DFT results

trigonal ordered K₀.₇₅Na₀.₂₅Au₂ in P3m1
functional: PET-OMat-S (machine-learned potential)
volume per atom: 23 Å³ per atom

SiGe3C4 in P-43m, -1% uniaxial strain along [001]
functional: SevenNet-0 (machine-learned potential)
volume per atom: 12 Å³ per atom

hexagonal GeSb2Te4 in R-3m
functional: rev-vdW-DF2
volume per atom: 30 Å³ per atom

orthorhombic ordered Ge₀.₅Si₀.₅O₂ in C222₁, under uniaxial strain of -1% in the [001] direction
functional: PBEsol
volume per atom: 14 Å³ per atom

MgCdSSe in P3m1, +2.4% uniaxial strain along [11-20]
functional: PET-OMAD-S (machine-learned potential)
volume per atom: 25 Å³ per atom

tetragonal AuTlSe in P4/mmm, external pressure of 15 GPa
functional: SevenNet-0 (machine-learned potential)
volume per atom: 24 Å³ per atom

trigonal MoZrN₂ in P-3m1, external pressure of 7.5 GPa
functional: AM05
volume per atom: 11 Å³ per atom

C54 TiSi₂, +3% (010) biaxial strain
functional: SevenNet-l3i5 (machine-learned potential)
volume per atom: 15 Å³ per atom
experimental value: unstrained TiSi2 (Fddd): volume = 14.14 Å³/atom (diffraction)

Y2MgSe4 in P3m1, at 1.5 GPa
functional: PBEsol
volume per atom: 31 Å³ per atom

cubic BaClI in F-43m
functional: PBEsol
volume per atom: 40 Å³ per atom

δ-MoN in P6₃mc, under uniaxial strain of -2% in the [1-100] direction
functional: PBEsol
volume per atom: 10 Å³ per atom
experimental value: unstrained MoN (P63mc): volume = 10.01 Å³/atom (diffraction)

orthorhombic Ni₄YGeSi in Pnma
functional: PBE
volume per atom: 14 Å³ per atom

tetragonal Al₃Ni₂Co in P4/mmm
functional: EAM (force field)
volume per atom: 11 Å³ per atom

Ta6AlSnC4 in P-6m2
functional: r2SCAN
volume per atom: 14 Å³ per atom

cubic Laves phase LuAl2 in Fd-3m
functional: PBE
volume per atom: 19 Å³ per atom

monoclinic ordered ZnS₀.₅Se₀.₅ in Cm, +1% (100) biaxial strain
functional: MACE-MPA-0 (machine-learned potential)
volume per atom: 22 Å³ per atom

orthorhombic ordered SnS₁.₅Se₀.₅ in Ima2, -1% (001) biaxial strain
functional: PBE
volume per atom: 25 Å³ per atom

tetragonal Al₂Mo in P4/mmm, -0.75% (001) biaxial strain
functional: r2SCAN
volume per atom: 19 Å³ per atom

Ta2Se5 in P2/m
functional: PBE
volume per atom: 29 Å³ per atom

tetragonal TiPbCu₂O₄ in I-4m2, external pressure of 5 GPa
functional: PBEsol
volume per atom: 12 Å³ per atom

hexagonal MgS in P6₃mc, -2% (0001) biaxial strain
functional: PBE+D3(BJ)
volume per atom: 22 Å³ per atom
experimental value: unstrained MgS (Fm-3m): volume = 17.61 Å³/atom (diffraction)

high cristobalite (SiO₂), under uniaxial strain of +1.2% in the [001] direction
functional: PBE+D3(BJ)
volume per atom: 17 Å³ per atom
experimental value: unstrained SiO2 (Fd-3m): volume = 15.04 Å³/atom (diffraction)

2H-GaAs, -1.5% (0001) biaxial strain
functional: PBEsol+D3
volume per atom: 22 Å³ per atom
experimental value: unstrained GaAs (F-43m): volume = 22.59 Å³/atom (diffraction)

InAlP2 in P3m1
functional: GFN1-xTB (tight binding)
volume per atom: 24 Å³ per atom

orthorhombic YLaO₃
functional: PET-MAD-S 1.6+D3(BJ) (machine-learned potential)
volume per atom: 15 Å³ per atom

rhombohedral WTiCB in R3m
functional: PET-MAD-S 1.6 (machine-learned potential)
volume per atom: 11 Å³ per atom

MgZnO2 in R3m, -4.5% biaxial strain in the (0001) plane
functional: rigid-ion Morse (force field)
volume per atom: 11 Å³ per atom

In3Al2As3Sb2 in R3m
functional: PBE
volume per atom: 30 Å³ per atom

monoclinic ordered Si₀.₅Ge₂.₅N₄ in Pm
functional: PET-MAD-S 1.6+D3(BJ) (machine-learned potential)
volume per atom: 12 Å³ per atom

tetragonal SnK₂Br₆, -2.4% (001) biaxial strain
functional: PBE+D3
volume per atom: 33 Å³ per atom

Sc2InAl2N5 in Immm
functional: PET-OMat-S (machine-learned potential)
volume per atom: 11 Å³ per atom

orthorhombic ordered Sn₀.₅Ge₀.₅O₂ in Cmmm, under uniaxial strain of +1.6% in the [100] direction
functional: LDA
volume per atom: 11 Å³ per atom